Pt3CuAl2 (P3m1), +3.6% biaxial strain parallel to (0001) | PBEsol (remark: without LO-TO splitting) | top optical phonon 387 cm-1
RbLiCdO2 (C2/m), +3% biaxial strain in the (001) plane | r²SCAN (remark: without LO-TO splitting) | top optical phonon 484 cm-1
In2Al2NAs3 (Cm) | PET-OMat-S+D3(BJ) (machine-learned potential) (remark: without LO-TO splitting) | top optical phonon 466 cm-1
delafossite copper indium oxide (R-3m), +1.5% strain along the [11-20] axis, no transverse cell relaxation | MACE-MPA-0 (machine-learned potential) (remark: without LO-TO splitting) | top optical phonon 572 cm-1; vs experiment: unstrained CuInO2 (3-layer polytype, R-3m): highest zone-centre phonon = 678 cm⁻¹ (powder, Raman)